Within LDA (VWN), berndtite (tin disulfide) (P-3m1) is found to have a computed smallest valence-to-conduction band gap at the same k-point of 1.422 eV. Experiment gives it a smallest direct gap of 2.88 eV (CdI2 type, single crystal, forbidden direct transitions, optical absorption).

The (11-20) surface of NaSnP (P63mc) (7.9 Å film) was studied in TPSS, where its computed smallest valence-to-conduction band gap at the same k-point equals 1.105 eV.

The (10-10) surface plane of aluminum nitride (10.8 Å film) was studied in HSE06@PBE, where its computed smallest valence-to-conduction band gap at the same k-point equals 4.049 eV. Experiment gives bulk AlN (wurtzite, P63mc) a band gap of 6.02 eV (298 K).

A two-dimensional crystal of BiSb3Se3Te3 (Cm) (1 layer) was studied in hybrid DFT (HSE06), where its computed smallest valence-to-conduction band gap at the same k-point equals 1.346 eV.

The (001) surface plane of beta-NOTa (P2_1/c) (10.3 Å film) was studied in PBE0@PBE, where its computed smallest valence-to-conduction band gap at the same k-point equals 3.828 eV. Experimentally, bulk NOTa (P21/c) has a smallest direct gap of 2.67 eV (powder, optical).

The (110) surface plane of ordered Sc0.5Al0.5N (P4/mmm) (6.4 Å film) was studied in DFT (PBEsol), where its computed smallest valence-to-conduction band gap at the same k-point equals 1.300 eV.

ordered In0.25Ga0.25Al0.5P (P3m1) was studied in HSE06@PBE, where its computed smallest valence-to-conduction band gap at the same k-point equals 1.925 eV.

Within HSE06@PBE, the (11-20) surface of Ga2AlP2As (P3m1) (7.9 Å film) is found to have a computed smallest valence-to-conduction band gap at the same k-point of 2.251 eV.

The (10-10) surface of KAgBr2 (P-3m1) (3.7 Å film) was studied in PW91, where its computed smallest valence-to-conduction band gap at the same k-point equals 2.727 eV.

Within PW91, Mg5O6Zn (C2/m) is found to have a computed smallest valence-to-conduction band gap at the same k-point of 3.774 eV.

Within DFT (PBE), a two-dimensional crystal of platinum disulfide (P-3m1) (2 layers) is found to have a computed smallest valence-to-conduction band gap at the same k-point of 1.224 eV.

Within PBE+D3(BJ), ordered Hf0.75Ti0.25S2 (P2/m) is found to have a computed smallest valence-to-conduction band gap at the same k-point of 0.486 eV.

Within hybrid DFT (HSE06), the (010) surface plane of ordered Sn0.4Ge0.6Se0.2Te0.8 (Cm) (4.2 Å film) (remark: doubtful: the k-mesh, or the interpolation on it, may be too coarse) is found to have a computed smallest valence-to-conduction band gap at the same k-point of 1.313 eV.

The (010) surface plane of ordered PbS0.5Te0.5 (C2/m) (17.6 Å film) was studied in DFT (PBEsol), where its computed smallest valence-to-conduction band gap at the same k-point equals 0.757 eV.

The (110) surface plane of zinc blende magnesium selenide (F-43m) (4.2 Å film) was studied in HSE06@PBE, where its computed smallest valence-to-conduction band gap at the same k-point equals 4.019 eV. As measured, bulk MgSe (zinc blende, F-43m) has a band gap of 4.05 eV (300 K).

The (11-20) surface plane of AlGaInN3 (P3m1) (9.9 Å film) was studied in HSE06@PBE, where its computed smallest valence-to-conduction band gap at the same k-point equals 1.971 eV.